{"formula": "calcite-type InBO3", "case": "-1.5% (0001) biaxial strain", "observed": "unstrained InBO3 (R-3c): volume = 10.36 Å³/atom (296 K, diffraction)", "xc": "GGA-PBEsol", "volume [Å³ per atom]": 10.4}
{"formula": "Sr4CuCoN4", "sg": "C2/m", "case": "+0.5% (001) biaxial strain", "xc": "GGA-PBEsol", "volume [Å³ per atom]": 17.7}
{"formula": "NaScBi2Sb2", "sg": "Pm", "xc": "GGA-PBEsol", "volume [Å³ per atom]": 26.7}
{"formula": "Ta2NbAl9", "sg": "Fmmm", "xc": "GGA-PBE", "volume [Å³ per atom]": 16.0}
{"formula": "HfNbN2", "sg": "P-6", "xc": "GGA-PBE", "volume [Å³ per atom]": 12.1}
{"formula": "CaZn2Ga2", "sg": "P4/nmm", "xc": "SevenNet-l3i5 (machine-learned potential)", "volume [Å³ per atom]": 19.5}
{"formula": "FeCo3", "sg": "Pmm2", "case": "-1% (001) biaxial strain", "xc": "GGA-PBEsol", "volume [Å³ per atom]": 10.5}
{"formula": "CrSi2-type TaGe2", "case": "+0.5% axial strain in the [0001] direction", "observed": "unstrained TaGe2 (P6222): volume = 15.79 Å³/atom (diffraction)", "xc": "SevenNet-0 (machine-learned potential)", "volume [Å³ per atom]": 16.4}